At the rev-vdW-DF2 level, Y2Pt3PdSn2 intermetallic in P3m1 (on the lattice of Y2Pt3PdGa2) shows a computed energy gap of 0.00 eV.
At the SevenNet-0 (machine-learned potential) level, V4Ni3Co in P4/mmm (remark: without LO-TO splitting) shows a highest-frequency Γ mode without LO–TO splitting of 264 cm^-1.
According to CHGNet 0.3.0 (machine-learned potential), CrCs2OBr5 in I4mm has a lowest optical phonon frequency at Γ (imaginary shown as negative) of 15.66 cm^-1.
According to MACE-MPA-0 (machine-learned potential), tetragonal CaTiO3 in I4/mcm (+0.75% uniaxial strain along [110]) has a strain energy of 0.503 meV/atom and a uniaxial stress σ (positive in tension) of 1.856 GPa.
At the HISS level, titanium tantalum germanide (TiTa5Ge3) in R3 shows a computed energy gap of 0.00 eV.
According to HSEsol, tantalum indium tin carbide (Ta4InSnC2) in P-6m2 (remark: without LO-TO splitting) has a highest-frequency Γ mode without LO–TO splitting of 696 cm^-1.
According to r2SCAN, Au2CuZn intermetallic in P4/mmm has a calculated density of 14.40 g/cm³, an average nearest-neighbor distance of 2.688 angstrom, a unit-cell parameter a of 3.107 angstrom, a c of 6.243 angstrom and a ⟨d_NN⟩ (Cu site, 12-fold coordination) of 2.823 angstrom.
At the WC level, SrLiSb in P63/mmc shows an E_f of -1.04 eV atom⁻¹.
According to HSE06, strontium copper indium sulfide (SrCu3InS4) in Ama2 has a computed energy gap of 1.93 eV.
According to HSE06, Ni5In3 intermetallic in Cmmm (+1.6% biaxial strain in the (010) plane, other dimensions held) (remark: doubtful: the k-mesh, or the interpolation on it, may be too coarse) has a density of states within about 0.2 eV of the Fermi energy of 0.417 states/eV per atom.
At the PBEsol level, sodium lithium iridium hydride (NaLi2IrH6) in P-3m1 shows a CBM effective mass of 0.56 mₑ.
According to PBEsol, InCuSTe in R3m has a bulk modulus of 59 GPa.
At the PBEsol level, potassium lanthanum sulfide (KLaS2) in R-3m shows a Debye temperature from elastic constants of 280.7 K.
According to rev-vdW-DF2, ordered Hf0.5Zr0.5I2Cl in C2 (+2% biaxial strain in the (001) plane) has a strain energy of 1.427 meV/atom and a mean in-plane normal stress in the tension-positive convention of 0.384 GPa.
According to mBEEF, Sc4ZrAg intermetallic in P4/mmm (+2.4% biaxial strain in the (001) plane, other dimensions held) has a density of states within about 0.2 eV of the Fermi energy of 1.335 states/eV per atom.
According to r2SCAN, TaPd2In in P4/mmm has a V/N of 17.3 A^3/atom.
At the PET-MAD-S 1.6+D3(BJ) (machine-learned potential) level, C28H12F4N4O2S2 in P-1 (at 4 GPa) shows a V/N of 9.4 A^3/atom. Experimentally, C28H12F4N4O2S2 (P-1) at ambient pressure has a volume of 11.58 Å³/atom (298 K, diffraction).
At the PBEsol level, strontium ruthenium iron sulfide (Sr3RuFe2S9) in P-3m1 shows a calculated density of 4.321 g/cm³, an average nearest-neighbor distance of 2.457 angstrom, a unit-cell parameter a of 6.491 angstrom, a c of 8.048 angstrom and a ⟨d_NN⟩ (S site, 2-fold coordination) of 2.311 angstrom.
According to PBEsol, barium copper silver oxide (Ba2CuAg3O4) in C2/m (+2.4% biaxial strain in the (001) plane) has a harmonic mean of the directional hole effective masses of 0.696 mₑ, a strain energy of 5.745 meV/atom and a mean in-plane normal stress in the tension-positive convention of 2.326 GPa.
According to HSE12s, CuLaSb2O7Cl in P4/mmm has a computed energy gap of 0.00 eV.
At the PBEsol level, calcium silver sulfide (CaAg2S2) in P-3m1 (remark: doubtful) shows a static relative permittivity of 15.7.
According to r2SCAN, AlIn6As5Sb2 in R3m (on the lattice of In6AlP5Sb2) has a computed energy gap of 0.00 eV.
According to HSE06+D3, chrysene (C18H12) has a V/N of 9.5 A^3/atom. Experimentally, it has a volume of 9.49 Å³/atom (125 K, diffraction).
According to PBEsol, AgHS in Pmc21 has a V/N of 16.4 A^3/atom.
According to PBEsol, ordered Ba0.5Sr0.5Se0.75Te0.25 in I4/mmm (at 6 GPa) has a CBM effective mass of 0.31 mₑ.
At the r2SCAN level, CuOF in C2/m shows a maximum local spin moment of 0.419 μB.
At the mTASK level, manganese tin chloride (MnSnCl6) in P312 (remark: not the ground state) shows a computed energy gap of 2.09 eV.
At the optB86b-vdW level, C3H3N7S3 in P-1 shows a computed smallest valence-to-conduction band gap at the same k-point of 0.878 eV.
According to PBEsol, CoPd4In in Cmmm (remark: without LO-TO splitting) has a highest-frequency Γ mode without LO–TO splitting of 223 cm^-1.
At the PBEsol level, Sr4Ni3Sb in Pmm2 shows a density of states within about 0.2 eV of the Fermi energy of 0.638 states/eV per atom, a G_Hill of 18.81 GPa, a VRH-averaged elastic modulus E of 48.41 GPa, a ν_H of 0.287, a longitudinal sound speed in the polycrystalline material of 3.544 km s⁻¹ and a speed of sound (shear waves, polycrystal) of 1.938 km s⁻¹.
According to HSE06, yttrium gallium garnet (Ga5Y3O12) has a V/N of 11.6 A^3/atom. As measured, it has a volume of 11.55 Å³/atom (diffraction).
At the r2SCAN level, ordered Nb2MoSi1.5Ge0.5 in Cm shows a V/N of 15.5 A^3/atom.